Formula & Symmetry & System & Theory & Remark & Result & experiment \\
\hline
MnCu2Al Heusler alloy & Fm-3m & (110) surface, 6.2 Å film & PBEsol & - & theoretical E$_g$ 0.00 eV & bulk MnCu2Al (Heusler, Fm-3m): band gap 0 eV (metallic, no gap) \\
Mn$_2$Co$_3$Ge(10$\bar{1}$0) slab & #164 & thickness t = 3.5 Å & r²SCAN & doubtful: it includes the strain energy of another functional's geometry & surface energy per unit area 2.25 J/m2 & - \\
K$_3$NbSeTe$_3$ & #160 & neutral vacant Te site, calculated in a cell of 32 atoms & PBEsol & - & net magnetic moment of the simulation cell (spin only) 1.995 Bohr magnetons; maximum local spin moment 1.085 Bohr magnetons & - \\
TiNb$_3$C$_2$N$_2$ & #160 & O incorporated on the C sublattice (next to 3 Nb and 3 Ti), site fraction 1/8 & PBEsol & - & N(E) within ~0.4 eV of E$_F$ 0.361 states/eV per atom & - \\
WMo$_2$Se$_2$Te$_4$ & #187 & Sb incorporated on the W sublattice, site fraction 1/4 & optPBE-vdW & doubtful & net magnetic moment of the simulation cell (spin only) 0.117 Bohr magnetons; maximum local spin moment 0.027 Bohr magnetons & - \\
wurtzite-stannite Cu$_2$ZnSiSe$_4$ & - & C incorporated on the Si sublattice, site fraction 1/4 & MACE-MPA-0 (machine-learned potential) & - & energy of substitution 3.83 eV & - \\
Li$_4$BaBi$_2$(10$\bar{1}$0) slab & #166 & thickness t = 5.6 Å & r²SCAN+D3(BJ) & doubtful: the cells may differ in a second way, such as a distortion that only some of them made, so their differences needn't come from the stated change & surface energy per unit area 0.70 J/m2 & - \\
Ti$_2$Mo$_8$Ge$_3$Si$_3$ & #1 & neutral Ti-on-Ge antisite (next to 2 Ge and 8 Mo), 32-atom simulation cell, with respect to the elemental phases & LDA & doubtful: it includes the strain energy of another functional's geometry & formation energy E$_f$ 0.58 eV & - \\
SrScCuSeTe2 & Cmcm & neutral Cu-on-Se antisite, 36-atom cell & HSE06 & doubtful & net magnetic moment of the simulation cell (spin only) 0.250 Bohr magnetons; maximum local spin moment 0.020 Bohr magnetons & - \\
Ti3ZnAl2 & P4/mmm & - & PBEsol & - & enthalpy of formation -0.35 eV/atom & - \\
CoNiB(010) slab & #43 & thickness t = 4.6 Å & PBEsol & - & N(E) within ~0.2 eV of E$_F$ 0.917 states/eV per atom; spin polarization ratio near the Fermi energy -45.97 %; maximum local spin moment 0.712 Bohr magnetons & - \\
cubic BaFeO$_3$ & - & Cu incorporated on the Fe sublattice, site fraction 1/7 & r²SCAN & doubtful: the cells may differ in a second way, such as a distortion that only some of them made, so their differences needn't come from the stated change & N(E) within ~0.4 eV of E$_F$ 0.123 states/eV per atom; spin polarization ratio near the Fermi energy 50.03 %; maximum local spin moment 2.983 Bohr magnetons & - \\
PtNi6Ge & P-6m2 & neutral H interstitial, 24-atom cell & PBEsol & - & largest displacement magnitude among host-lattice atoms 0.036 Å & - \\
FeF$_2$ & #60 & - & HSE06 & not the ground state & maximum local spin moment 3.627 Bohr magnetons & FeF2 (rutile, P42/mnm): ordered moment 4.05 μB (powder, for Fe, neutron diffraction) \\
Ta$_4$V$_3$ & #191 & - & PBEsol & - & N(E) within ~0.4 eV of E$_F$ 1.029 states/eV per atom & - \\
Sr2N2Cl & C2/c & - & r²SCAN & - & enthalpy of formation -1.38 eV/atom & - \\